Task: estimate the r2SCAN meta-GGA result for Ag2Si2Sr (space group I4/mmm).
Answer: α_V/3 at 300 K 16.9 ppm/°C, α_L (full QHA, 300 K) 18.9 ppm/°C, average Gruneisen parameter at 300 K 1.98, thermal pressure slope α_V·K_T at 300 K 3.8 MPa/K, relative volume increase due to zero-point motion 0.58 % of volume and 300 K volume 20.55 Å³/atom
As measured, it has a volume of 20.11 Å³/atom (diffraction).

Task: estimate the r2SCAN+rVV10 result for NaCl-type lanthanum antimonide.
Answer: α_V/3 at 300 K 9.4 ppm/°C, mean α_L (300–1000 K) 9.5 ppm/°C, α_L (full QHA, 300 K) 9.8 ppm/°C, electronic part of the thermal expansion -0.1 ppm/°C, average Gruneisen parameter at 300 K 1.37 and thermal pressure slope α_V·K_T at 300 K 1.6 MPa/K

Q: What does r2SCAN meta-GGA give for hexagonal molybdenum phosphide?
A: The α_V/3 at 300 K is 5.5 ppm/°C, the mean α_L (300–1000 K) is 6.3 ppm/°C, the α_L (full QHA, 300 K) is 5.6 ppm/°C, the electronic part of the thermal expansion is 0.1 ppm/°C, the average Gruneisen parameter at 300 K is 1.49 and the thermal pressure slope α_V·K_T at 300 K is 3.7 MPa/K.

Task: estimate the r2SCAN meta-GGA result for CoGe2Y (space group Cmcm).
Answer: α_V/3 at 300 K 10.5 ppm/°C, mean α_L (300–1000 K) 11.0 ppm/°C, α_L (full QHA, 300 K) 11.0 ppm/°C, electronic part of the thermal expansion 0.1 ppm/°C, average Gruneisen parameter at 300 K 1.56 and thermal pressure slope α_V·K_T at 300 K 3.5 MPa/K

Q: What does r2SCAN meta-GGA give for B6Co21W2 (space group Fm-3m)?
A: The α_V/3 at 300 K is 7.8 ppm/°C, the mean α_L (300–1000 K) is 8.8 ppm/°C, the α_L (full QHA, 300 K) is 8.1 ppm/°C, the average Gruneisen parameter at 300 K is 1.64, the thermal pressure slope α_V·K_T at 300 K is 6.0 MPa/K and the relative volume increase due to zero-point motion is 0.59 % of volume.

Task: estimate the r2SCAN meta-GGA result for bcc molybdenum.
Answer: α_V/3 at 300 K 5.1 ppm/°C, mean α_L (300–1000 K) 5.4 ppm/°C, α_L (full QHA, 300 K) 5.2 ppm/°C, average Gruneisen parameter at 300 K 1.64, thermal pressure slope α_V·K_T at 300 K 4.1 MPa/K and relative volume increase due to zero-point motion 0.24 % of volume
Measurements on it find a linear thermal expansion coefficient of 5 10⁻⁶/K (298 K) and a Grüneisen parameter of 1.6 (bcc, 293 K).

Task: estimate the r2SCAN meta-GGA result for antiperovskite Mn4N (space group Pm-3m).
Answer: α_V/3 at 300 K 7.5 ppm/°C, mean α_L (300–1000 K) 8.8 ppm/°C, α_L (full QHA, 300 K) 7.8 ppm/°C, average Gruneisen parameter at 300 K 1.05, thermal pressure slope α_V·K_T at 300 K 3.0 MPa/K and relative volume increase due to zero-point motion 0.64 % of volume

Task: estimate the r2SCAN+U result for LaCrO3 (space group R-3c).
Answer: α_V/3 at 300 K 7.7 ppm/°C, mean α_L (300–1000 K) 9.0 ppm/°C, α_L (full QHA, 300 K) 8.1 ppm/°C, average Gruneisen parameter at 300 K 1.56, thermal pressure slope α_V·K_T at 300 K 4.3 MPa/K and relative volume increase due to zero-point motion 0.68 % of volume
When LaCrO3 (R-3c) is measured, the linear thermal expansion coefficient is 9.5 10⁻⁶/K (rhombohedral, ceramic, above the 240-290 C phase transition).